First-principles data

At the HSE level, Ba3Lu4O9 (R32) shows a computed least direct gap of 4.70 eV. In the lab, Ba3Lu4O9 (R3) shows a band gap of 5.64 eV (powder, diffuse reflectance).
At the r²SCAN level, NiPt₃ (R-3m, no. 166) shows a bulk modulus of 244 GPa.
According to r²SCAN, the (601) surface of TiNi₆Zn₅ (Cmmm, no. 65) (nonmagnetic calculation) has a work function of 4.8 eV.
According to r²SCAN, NaLiW₄O₁₂ (Amm2, no. 38) has a magnetic moment of 0.0 μB/atom.
According to r²SCAN, MnIr5 (C2/m) has a bulk modulus of 315 GPa.
At the r²SCAN level, CaPd4Au3 (Pmma) shows a volume of 17 Å³/atom.
At the r²SCAN+rVV10 level, Ag₂GaBS₄ (I-4, no. 82) shows a density of 4.76 g/cm³, an energy above competing phases of 10 meV/atom and a cohesive energy of 3.98 eV/atom.
At the a search for surface states (r²SCAN) level, SrAlSiN₃ (P2₁, no. 4) (remark: may differ on a face or cut of like energy) shows a computed reach of empty surface states into the gap of 1.22 eV, a computed reach of filled surface states into the gap of 0.00 eV and a computed part of the gap that surface states fill of 1.22 eV.
According to r²SCAN+U, Cr₃VO₆ (R3, no. 146) has a computed band gap of 1.3 eV.
At the rev-vdW-DF2 level, Zr₇Mo₁₆SiO₆₄ (C2/m, no. 12) shows a density of 3.81 g/cm³ and an energy above competing phases of 30 meV/atom.
According to r²SCAN+rVV10, MnP-type iron arsenide has a formation energy of -0.1 eV/atom. In the lab, FeAs (Pnma) shows a formation enthalpy of -43.51 kJ/mol (westerveldite, 298.15 K).
According to r²SCAN, the (100) surface of Zr₄CN (I4₁md, no. 109) (remark: on (100), next to Zr) has a barrier to splitting adsorbed H2O in r2SCAN of 0.05 eV, an energy of H2O's fragments side by side in r2SCAN of -3.59 eV and a transition-state energy for splitting H2O in r2SCAN of -1.103 eV.
According to DD-RSH-CAM with spin-orbit coupling, palmierite-type strontium orthovanadate has a computed excess of the least direct gap over the band gap by DD-RSH-CAM of 0.23 eV.
According to r²SCAN, the (100) surface of wurtzite-derived Zn₂PN₃ (remark: on (100), nearest to N and Zn) has a barrier to splitting adsorbed H2 in r2SCAN of 0.27 eV, a barrier to splitting gaseous H2 in r2SCAN of 0.123 eV and a transition-state energy for splitting H2 in r2SCAN of 0.12 eV.
According to r²SCAN+rVV10, Ba2Cu2ThTe5 (C2/m) has a density of 6.66 g/cm³, an energy above competing phases of -9 meV/atom and a cohesive energy of 4.46 eV/atom.
At the r²SCAN level, clinopyroxene NaScGe₂O₆ shows a density of 4.13 g/cm³, an energy above competing phases of -29 meV/atom and a cohesive energy of 5.42 eV/atom.
At the band alignment in G0W0 (on r²SCAN's bands) level, the (01-114) surface of Ba₃Sr₄O₇ (R-3m, no. 166) (atoms: as cut) shows an ionisation energy by G0W0 of 5.46 eV and an electron affinity by G0W0 of 0.78 eV.
At the HSE06+D3 level, TlAsSe₃ (P2₁, no. 4) shows a volume of 28 Å³/atom.
According to r²SCAN, a neutral In vacancy in Y2InN (P63/mmc) has a change of the net moment by a vacancy of 0.00 μB.
At the r²SCAN level, the (21-2) surface of Ca3Ga3N5 (P-1) shows a surface energy of 1.1 J/m2.
At the r²SCAN level, Mg₂Al₂O₅ (Ima2, no. 46) shows a computed band gap of 4.1 eV.
According to GGA-PBEsol, CoGe2 (Cmce) has a formation energy of -0.2 eV/atom.
According to r²SCAN+rVV10, the (001) surface of ScTiO (P4/nmm, no. 129) has a surface energy of 1.4 J/m2.
According to r²SCAN, Hf₄SnC₃ (P6₃/mmc, no. 194) has a magnetic moment of 0.0 μB/atom.
According to r²SCAN0, Sr₈BiZr₇O₂₄ (P-1, no. 2) has a largest atomic moment of 0.16 μB and a magnetisation of 0.02 T.
At the r²SCAN level, Cu₂CdSiSe₂S₂ (C2, no. 5) shows a formation energy of -0.6 eV/atom.
According to r²SCAN, the (11-20) surface of ordered Hg₀.₂Cd₀.₈S (R3m, no. 160) (remark: on (11−20), next to Cd and S) has a barrier to splitting adsorbed H2 in r2SCAN of 1.08 eV, a barrier to splitting gaseous H2 in r2SCAN of 1.01 eV, an energy of H2's fragments side by side in r2SCAN of 0.66 eV and a transition-state energy for splitting H2 in r2SCAN of 1.01 eV.
At the r²SCAN+U level, MgNi₁₅Si₈O₃₂ (C2/m, no. 12) shows a density of 5.21 g/cm³ and an energy above competing phases of 3 meV/atom.
According to r²SCAN+rVV10, against HSE06's band edges, Hᵢ in Rb₃InSb₂ (Ibam, no. 72) has a formation energy of interstitial H⁺ at the valence-band top of 0.58 eV.
According to the study of doping limits (r²SCAN, against HSE06's band edges), Ga4SnSb2Te (I-4) has a p-type doping limit above the valence-band top of 0.11 eV and a n-type doping limit below the conduction-band bottom of 0.37 eV.
At the r²SCAN+rVV10 level, MnNb₃Se₈ (P-6m2, no. 187) shows a magnetic moment of 0.2 μB/atom.
According to r²SCAN+D4, Y3N2 (R-3m) has a formation energy of -1.6 eV/atom.